Simulation summary

crystal, symmetry, system, functional, remark, V/N [Å³ per atom], observed
TaMoRu2Ni2Si6, Cm, -, r2SCAN meta-GGA, -, 14.9, -
NbSiSe, P4/nmm, -, DFT-LDA, -, 17.4, -
YPb₃, "Pm3̄m, No. 221", -, DFT (PBEsol), -, 27.6, volume 27.89 Å³/atom (diffraction)
carbon tetrabromide, "I4̄2m, No. 121", -, r2SCAN+D3(BJ), -, 29.8, CBr4 (C2/c): volume 31.88 Å³/atom (diffraction)
Zr₅Se₈, "R3̄m, No. 166", -, r2SCAN meta-GGA, -, 24.0, -
TiNbRh₆In₄, "Cmmm, No. 65", -, DFT (PBEsol), doubtful: it relaxed to a cell whose proportions differ from the given one's by over 8%, 16.0, -
VCrMnGe, "F4̄3m, No. 216", -, r2SCAN meta-GGA, doubtful, 12.4, -
ZnPbTi₄N₂, "P6̄m2, No. 187", "biaxial ε∥ = +0.8%, (0001) plane", r2SCAN meta-GGA, -, 14.2, -
MnSiAl₂, "I4/mmm, No. 139", -, HSE06 hybrid DFT, doubtful, 14.9, -
V2Ir3Ag, P4/mmm, -, r2SCAN meta-GGA, -, 14.5, -
ZrHfSe₂Te₂, "P2/m, No. 10", -, r2SCAN+rVV10, -, 28.4, -
C2H9N11O8, C2/c, -, PET-OMAD-S+D3(BJ) (machine-learned potential), -, 8.9, "volume 9.15 Å³/atom (85 K, diffraction)"
Ti₃Nb₂V₂N₇, "R3m, No. 160", pressurized to 20 GPa, SevenNet-l3i5 (machine-learned potential), -, 9.2, -
Co4PtRh3, R3m, -, MACE-MPA-0 (machine-learned potential), -, 13.1, -
Ag₂Ni, "P3̄m1, No. 164", -, PET-OMat-S (machine-learned potential), -, 15.4, -
Hg₂Mg₃S₄Se, "I4̄m2, No. 119", -, HSE06 hybrid DFT, -, 24.6, -
BaCaSc₄O₈, "F4̄3m, No. 216", -, HSE06 hybrid DFT, -, 14.2, -
Cu₄ZnCdSn₂S₈, "C2, No. 5", -, DFT (PBEsol), -, 20.1, -
Hg₄SSe₂Te, "R3m, No. 160", "biaxial ε∥ = -1.5%, (101̄0) plane", r2SCAN meta-GGA, -, 29.8, -
K₂TeI₂Br₂, "P4₂/mnm, No. 136", -, r2SCAN meta-GGA, -, 40.7, -
Ti₄N₃, "I4/mmm, No. 139", pressurized to 5 GPa, r2SCAN meta-GGA, -, 10.6, -
CdZn₂O₃, "P3m1, No. 156", "biaxial ε∥ = +0.75%, (101̄0) plane", DFT (PBEsol), -, 13.2, -
Nb5Sn, Cmmm, -, BEEF-vdW, -, 18.7, -
C₁₀H₈Br₂I₂Sb₂Pt, "P1̄, No. 2", -, r2SCAN+D3(BJ), -, 15.8, -
MgTiN₂, "I4₁/amd, No. 141", -, r2SCAN meta-GGA, -, 9.7, -
Sc₄As₂SbSe, "P2/m, No. 10", "biaxial ε∥ = +3.6%, (001) plane", r2SCAN meta-GGA, -, 22.8, -
Cr₆CSe₂, "C2/m, No. 12", -, PET-OMat-S (machine-learned potential), -, 12.5, -
Zn₄SeTe₂S, "Cm, No. 8", +1.6% strain applied along the [001] axis, optB88-vdW, -, 25.3, -
C34H16, P21/c, -, rVV10, -, 9.1, "volume 9.23 Å³/atom (100 K, diffraction)"
hcp cobalt, -, -, DFT-LDA, -, 10.1, volume 11.07 Å³/atom (diffraction)
CoNi₄Al₅, "P3m1, No. 156", pressurized to 2 GPa, EAM (force field), doubtful: it relaxed to a cell whose proportions differ from the given one's by over 8%, 13.3, -
PbCo2F6, P-31m, -, SevenNet-l3i5 (machine-learned potential), -, 15.0, -